Simulation summary

| Crystal | Space group | System | Theory | Remark | Result | measured |
|---|---|---|---|---|---|---|
| tetragonal SrCuSi | I4_1md | - | DFT-PBEsol | - | density of states N(E) averaged over approximately EF ± 0.2 eV 0.484 states/eV per atom | - |
| anatase TiO2 | - | -1.6% biaxial strain in the (001) plane | DFT-HSE06 | - | calculated smallest direct gap 4.049 eV | unstrained TiO2 (anatase, I41/amd): smallest direct gap 3.98 eV (experiment quoted from earlier work) |
| monoclinic SrMoO4 | C2/c | - | DFT-r2SCAN | - | total (electronic + ionic) dielectric constant 10.6 | SrMoO4 (I41/a): static permittivity 9.49 (ceramic, microwave frequency) |
| tetragonal Ru5CoAl6 | P4/mmm | - | DFT-PBEsol | - | mean atomic volume 12.9 Å^3/atom | - |
| cubic VCu3 | Fm-3m | - | DFT-HSE06 | - | density of states N(E) averaged over approximately EF ± 0.2 eV 0.354 states/eV per atom; mean magnitude of the group velocity on the Fermi surface 4.163 10⁵ m/s | - |
| monoclinic Rb2SnF2Cl4 | C2/m | - | DFT-HSE06 | - | mean distance between the tin site and the 2 closest atoms 1.979 Å | - |
| ScAl2GaN4 | Pmm2 | - | DFT-HSE06 | - | calculated band gap Eg 3.81 eV | - |
| monoclinic Ga2AlInAs3Sb | Cm | - | DFT-r2SCAN | - | mean atomic volume 25.6 Å^3/atom | - |
| orthorhombic MgCdZn2O4 | Pmm2 | - | DFT-r2SCAN | - | lowest zone-center optical phonon frequency (negative if imaginary) 73.83 1/cm; directionally averaged lattice thermal conductivity κL at 300 K 14.80 W/(m·K); κl,avg (300 K, no isotope scattering) 15.57 W/(m·K) | - |
| tetragonal MgLa2SiO6 | I4/m | - | DFT-HSE06 | - | calculated smallest direct gap 5.029 eV | - |
| RbScGeCl6 | P312 | -2.25% biaxial strain in the (10-10) plane, other dimensions held | MACE-MPA-0 (machine-learned potential) | - | lowest zone-center optical phonon frequency (negative if imaginary) -26.64 1/cm | - |
| tetragonal NbSiAs | P4/nmm | on the lattice of NbSiSb | BLYP | - | density of states N(E) averaged over approximately EF ± 0.2 eV 0.310 states/eV per atom | - |
| tetragonal Sr4Zn | I4/mmm | - | PET-OMAD-S (machine-learned potential) | - | lowest zone-center optical phonon frequency (negative if imaginary) 42.56 1/cm | - |
| tetragonal ZrVSi | P4/nmm | - | DFT-PBEsol | - | lowest zone-center optical phonon frequency (negative if imaginary) 148.5 1/cm | - |
| rhombohedral ordered CaGa0.5Al0.5 | R3m | on the lattice of Ba2GaAl | r²SCAN+D3(BJ) | - | density of states N(E) averaged over approximately EF ± 0.2 eV 0.422 states/eV per atom; mean magnitude of the group velocity on the Fermi surface 3.818 10⁵ m/s | - |
| rhombohedral WSTe | R3m | +2% biaxial strain in the (0001) plane, other dimensions held | r²SCAN+D3(BJ) | - | lowest zone-center optical phonon frequency (negative if imaginary) 19.48 1/cm | - |
| tetragonal IrRh2Pt | I-4m2 | - | SevenNet-0 (machine-learned potential) | - | K0 257 GPa | - |
| orthorhombic Al2In2AsBi3 | Pmm2 | - | DFT-HSE06 | - | formation energy from the elements -0.13 eV per atom | - |
| ZrVAs | I4/mmm | - | DFT-PBEsol | - | lowest zone-center optical phonon frequency (negative if imaginary) 120.1 1/cm | - |
| orthorhombic ordered Ta3Te1.5S0.5 | Amm2 | - | vdW-DF | doubtful | density of states N(E) averaged over approximately EF ± 0.2 eV 0.590 states/eV per atom | - |
| InP | - | -1.5% biaxial strain in the (110) plane | DFT (LDA) | - | mean atomic volume 24.6 Å^3/atom | unstrained InP (F-43m): volume 25.03 Å³/atom (diffraction) |
| rhombohedral LiScSn2O6 | R3 | +2.4% uniaxial strain along [0001], other dimensions held | DFT-r2SCAN | - | lowest zone-center optical phonon frequency (negative if imaginary) 156.3 1/cm | - |
| tetragonal ordered Ta0.5Nb0.5Mo | P4/mmm | - | HSEsol+SOC | - | calculated band gap Eg 0.00 eV | - |
| monoclinic Ba4Zn2Bi3P | Cm | - | MACE-MPA-0 (machine-learned potential) | - | arithmetic mean of the Voigt and Reuss shear moduli 14.05 GPa; Young's modulus E in the Hill approximation 36.70 GPa; Voigt-Reuss-Hill Poisson ratio ν_VRH 0.306; longitudinal acoustic velocity (polycrystalline average) 2.856 km/s; vt (polycrystal) 1.511 km/s; elastic-constant Debye temperature TD 152.2 K | - |
| cubic CrMnCoSi | F-43m | - | SevenNet-0 (machine-learned potential) | without LO-TO splitting | ω_max(Γ) 300 1/cm | - |
| trigonal TlCdPCl6 | P312 | - | DD-PBE0 | - | calculated band gap Eg 4.12 eV | - |
| trigonal YTiZr | P3m1 | on the lattice of YScZr | DFT-HSE06 | - | density of states N(E) averaged over approximately EF ± 0.2 eV 1.350 states/eV per atom; mean magnitude of the group velocity on the Fermi surface 2.300 10⁵ m/s | - |
| chalcopyrite CdSnAs2 | I-42d | +1.6% biaxial strain in the (110) plane, other dimensions held | DFT-PBEsol | - | mean distance to the closest neighbouring atom 2.648 Å; shortest As–neighbor distance in the first coordination shell 2.646 Å; longest center-to-vertex distance in the As coordination polyhedron 2.667 Å | - |
| triclinic Hg2SiSe3S | P1 | - | DFT-r2SCAN | - | avg. NN distance (Se) 2.296 Å | - |
| monoclinic Ca2Zn2SeS3 | C2 | - | WC | - | calculated smallest direct gap 2.133 eV | - |
| Ti2SnPtSe8 | P2/m | - | vdW-DF | - | formation energy from the elements -0.71 eV per atom | - |
| tetragonal Pt5Al | P4/mmm | - | PET-OMAD-S (machine-learned potential) | - | mean atomic volume 14.7 Å^3/atom | - |